DFT results

K5AgS3 (space group P-62m), +1.5% (0001) biaxial strain by PBE -> calculated energy gap 1.14 eV
Tl3AsS3 (space group R3m), shear strain of +2.25% between the [0001] and [11-20] directions by PBE -> harmonic mean of the directional hole effective masses 0.387 m_0
SiS2 (space group P42/nmc), in the unit cell of GeS2 by PBE+D3(BJ) (remark: without LO-TO splitting) -> highest phonon wavenumber at q = 0 (without LO–TO splitting) 601 cm⁻¹ [expt.: unstrained SiS2 (bulk chain structure of edge-sharing tetrahedra, Ibam): highest zone-centre phonon = 630 cm⁻¹ (Raman)]
ordered Hf0.5Zr0.5O2 (space group Pban) by PBE -> formation energy per atom -3.47 eV/atom
MgZn5S5Te (space group P3m1) by PBE -> formation energy per atom -0.75 eV/atom
Be3La2P4 (space group P-6m2) by PBE -> K0 67 GPa
Mg2HfTiO6 (space group Pmm2) by MACE-MPA-0 (machine-learned potential) -> cell volume per atom 14.2 A^3/atom
ordered Hf0.5Ti0.5Si (space group P21/m), +2.4% (001) biaxial strain by r²SCAN -> longest Hf bond length in the first coordination shell 2.817 Å, out-of-plane strain ε⊥ for the (001) orientation -1.883 %
Pb2AlBiO6 (space group Fm-3m) by HSE06@PBE -> calculated Eg (direct) 1.726 eV
chlorargyrite (AgCl) by PBE+D3 (remark: doubtful; without LO-TO splitting) -> highest phonon wavenumber at q = 0 (without LO–TO splitting) 102 cm⁻¹ [expt.: highest zone-centre phonon = 105 cm⁻¹ (290 K, far-infrared reflection)]
Li2VTe2 (space group P-4m2) by PBEsol -> density of states N(E) averaged over approximately EF ± 0.2 eV 0.527 states/eV per atom, DOS spin polarization near EF 99.98 %, largest on-site spin moment 2.520 μ_B
Ge3HfO8 (space group Immm), uniaxial strain ε = -0.75% along [010] by PBEsol -> CBM effective mass 0.27 m_0
CdSnP2 (space group R3m), uniaxial strain ε = -0.75% along [0001] by PBE -> cell volume per atom 26.8 A^3/atom
TiMoN2 (space group P63/mmc), +1% (0001) biaxial strain by PBE+rVV10L -> calculated energy gap 0.00 eV
ordered ScIn0.5Ga0.5O3 (space group P1), P1-ordered, unlike-pair fraction 50% by vdW-DF-cx (remark: doubtful: it includes the strain energy of another functional's geometry) -> energy per atom referenced to the Cm-ordered phase with 29% unlike pairs -1.329 meV per atom
ordered HgSe0.5Te0.5 (space group R3m) by B3LYP (remark: doubtful: the k-mesh, or the interpolation on it, may be too coarse) -> calculated energy gap 0.35 eV
Cs2MoTlF6 (space group Fm-3m) by PBE -> CBM effective mass 0.60 m_0
GeS2, atomically thin sheet, uniaxial strain of +3% in the sheet plane, transverse to the shortest primitive vector by PBEsol -> calculated Eg (direct) 1.483 eV
Mn2CoNiAs2 (space group R3m), at 6 GPa by PBEsol -> net magnetic moment μ 1.17 μB/atom
IrCo5 (space group Amm2), at 1.5 GPa by SevenNet-0 (machine-learned potential) -> cell volume per atom 11.3 A^3/atom
LaYO3 (space group P3m1), at 10 GPa by GW (G0W0 from PBE) -> calculated Eg (direct) 6.179 eV
ordered Ta0.5Nb0.5P (space group P1) by PBE (remark: doubtful: it includes the strain energy of another functional's geometry) -> formation energy per atom -1.00 eV/atom
NbMo2N3 (space group P-3m1) by PBEsol -> cell volume per atom 10.1 A^3/atom
ScAgS2 (space group R3m) by mBJ -> CBM effective mass 0.85 m_0
ordered Hf0.5Zr0.5GeO4 (space group P2) by r²SCAN -> cell volume per atom 12.2 A^3/atom
Ni3AgCu2Bi2 (space group Pmm2) by PET-OMat-S (machine-learned potential) -> formation energy per atom 0.19 eV/atom
Ca2TiPtO6 (space group C2/m), +1% biaxial strain in the (010) plane, other dimensions held by PBEsol -> mean nearest-neighbour distance 2.058 Å, shortest Ti nearest-neighbour distance 1.943 Å, longest Ti bond length in the first coordination shell 2.016 Å
Fe2RuPd2Ni3 (space group Pmm2) by PW91 -> net magnetic moment μ 1.22 μB/atom
ordered Sc0.5Al0.5N (space group Cm) by HSE06 (remark: doubtful: it includes the strain energy of another functional's geometry) -> total-energy difference E − E(ordered P3m1) -26.45 meV per atom
Mg2ScPO2 (space group I4/mmm), at 8 GPa by r²SCAN -> cell volume per atom 12.8 A^3/atom
InGaTe2, sheet by PBEsol (remark: doubtful) -> ionisation energy 5.30 eV
ordered SrS0.25Se0.75 (space group R-3m), uniaxial strain ε = +0.5% along [11-20] by PBE -> harmonic mean of the directional hole effective masses 0.464 m_0, strain energy per atom 0.125 meV per atom, uniaxial normal stress (compression negative) 0.312 GPa